Compound	Space group	System	measured	Theory	Remark	Volume [A^3/atom]
Ni2LuB2C	I4/mmm	-	-	PBE	-	10.6
Ge7Sn	P3m1	+1.5% biaxial strain in the (0001) plane	-	SevenNet-l3i5 (machine-learned potential)	-	25.6
ZnHgSTe	R3m	-	-	PBE	-	28.1
GeSi3O8	C2	+2% biaxial strain in the (001) plane	-	rigid-ion Morse (force field)	-	15.4
ordered Hf0.25Zr0.75O2	I-42m	-	-	PBE	-	11.4
MnCd2SiO6	Fm-3m	-	-	PBEsol	not the ground state	9.7
Al2CaGe2	P-3m1	-	volume 21.68 Å³/atom (293 K, diffraction)	PBEsol	-	21.3
CdHgTe2	R3m	-	-	PBE	-	36.6
TaV2MoCN3	P3m1	+1.2% biaxial strain in the (0001) plane	-	r2SCAN	-	9.8
BiInO3	R32	-	BiInO3 (Pna21): volume 13.99 Å³/atom (diffraction)	SevenNet-0 (machine-learned potential)	-	15.1
NbTaCN	Pm	biaxially strained by -1% in the (001) plane	-	PW91	-	11.1
InSc4B2N7	Cm	biaxially strained by +1% in the (001) plane	-	PBE	-	12.0